Calculated properties

HSE06 run on scandium monogermanide (space group P21/m, no. 11) finished: V/N = 19.0 Å³/atom
HSE06 run on RbKGe2H6 (space group Pm) finished: V/N = 18.4 Å³/atom
PBEsol run on CoRu2Mo (space group Pmm2, no. 25) finished: V/N = 13.0 Å³/atom
r2SCAN run on ordered Hf0.5Zr0.5SiSe4 (space group I-4, no. 82) finished: V/N = 22.1 Å³/atom
PBEsol run on Pb2CuO3 (space group Immm) finished: V/N = 14.8 Å³/atom
r2SCAN run on iron monoaluminide (space group Imma, no. 74) finished: V/N = 12.7 Å³/atom; vs measured: FeAl (Pm-3m): volume 12.32 Å³/atom (diffraction)
r2SCAN run on K4InBr2Cl3 (space group C2/m) finished: V/N = 33.3 Å³/atom
PBEsol run on body-centered cubic vanadium metal finished: V/N = 12.9 Å³/atom; vs measured: volume 13.86 Å³/atom (diffraction)
SCAN+rVV10 run on Rh3Sn (space group Pm-3m) finished: V/N = 14.9 Å³/atom
PBEsol run on GaZnPu (space group Imma, no. 74) finished: V/N = 18.0 Å³/atom
MACE-MPA-0 (machine-learned potential) run on Al2Ti (space group P2/m, no. 10) finished: V/N = 15.8 Å³/atom; vs measured: Al2Ti (Cmmm): volume 16.09 Å³/atom (diffraction)
r2SCAN run on SnPt2SrAs (space group P21/m, no. 11) finished: V/N = 21.4 Å³/atom
HSE06 run on IrCo3Ti4As4 (space group P-43m, no. 215) finished: V/N = 14.8 Å³/atom
r2SCAN run on AlAuTa2 (space group P4mm, no. 99) finished: V/N = 17.0 Å³/atom
HSE06 run on Sn8AuNiSb10 (space group Cmmm, no. 65) finished: V/N = 27.0 Å³/atom
optPBE-vdW run on Li9SiGe2 (space group Immm, no. 71) finished: V/N = 14.9 Å³/atom
HSE06 run on Ga4AgCu3O8 (space group R-3m, no. 166) finished: V/N = 11.2 Å³/atom
PET-OMat-S (machine-learned potential) run on Mg2Hg2STe3 (space group Pm) finished: V/N = 32.8 Å³/atom
PET-OMat-S (machine-learned potential) run on FeTiP (space group Pnma, no. 62) finished: V/N = 12.3 Å³/atom
MACE-MPA-0 (machine-learned potential) run on Ni6Au4PdMn (space group Pmm2, no. 25) finished: V/N = 14.1 Å³/atom
r2SCAN run on AgPd3O6 (space group Cmmm, no. 65) finished: V/N = 11.5 Å³/atom
PBEsol run on CoSc2As (space group Amm2, no. 38) finished: V/N = 16.8 Å³/atom
MACE-MPA-0 (machine-learned potential) run on TaNb3P8 (space group P1) finished: V/N = 15.9 Å³/atom
r²SCAN+rVV10 run on Ba2BiNbO6 (space group C2/m) finished: V/N = 15.6 Å³/atom
r²SCAN+D3(BJ) run on AlZn3 (space group P4/mmm, no. 123) finished: V/N = 14.5 Å³/atom
PET-OMat-S (machine-learned potential) run on Cd2Zn4STeSe4 (space group Cm) finished: V/N = 26.0 Å³/atom
rVV10 run on ZrS2I2 (space group C2/m, no. 12) finished: V/N = 31.6 Å³/atom
PBEsol run on AlCu4PtCo (space group Pm, no. 6) finished: V/N = 12.3 Å³/atom
r2SCAN run on Co3WTi2Ge3 (space group Amm2, no. 38) (remark: doubtful) finished: V/N = 13.4 Å³/atom
PBEsol run on ordered Ni4Zn2.5Hg0.5Ge (space group Cmmm, no. 65) finished: V/N = 12.1 Å³/atom
r2SCAN run on Lu2Sr3O5Te (space group P4/mmm, no. 123) finished: V/N = 19.0 Å³/atom
PET-OMat-S (machine-learned potential) run on CdInSbSe (space group R3m) finished: V/N = 33.4 Å³/atom